Simulation summary

Formula  Symmetry  Functional  E_form [eV per atom]  measured
MoB2  P63/mmc  r2SCAN  -0.4  MoB2 (hexagonal, P6/mmm): formation enthalpy -96.2 kJ/mol, or -0.332 eV/atom (298 K)
Ca3Ag3Sb2P  P-62m  r2SCAN  -0.8  -
NbFe2Pt8  C2/m  r2SCAN  -0.4  -
CsGaThS4  P2_1/m  r2SCAN+rVV10  -1.7  -
Li6NiH8  Fm-3m  r2SCAN  -0.4  -
C7H15ClN2O  P21  r2SCAN+rVV10  -0.2  -
ScIrGa2  Cmcm  r2SCAN  -0.8  -
Ca2Nb2O7  P-1  r2SCAN  -3.1  Ca2Nb2O7 (P21): formation enthalpy -3346 kJ/mol (298.15 K)
Ta4FeGa  P4/mcc  r2SCAN  -0.2  -
YPd4Sn3  Pm  r2SCAN  -0.7  -
UOsB4  Cmmm  r2SCAN  -0.5  -
Lu3SnC  Pm-3m  r2SCAN  -0.8  -